| formula | space group | functional | volume per atom [A^3/atom] | expt. |
|---|---|---|---|---|
| Y3Ni2 | C2/m | DFT-r2SCAN | 23 | Y3Ni2 (P41212): volume 23.09 Å³/atom (diffraction) |
| Fe2CrS4 | Imma | DFT-r2SCAN | 17 | - |
| Ba2HgBi2 | Ibam | r²SCAN+rVV10 | 39 | - |
| K2Mn2FeS4 | Ccc2 | DFT-PBE | 22 | - |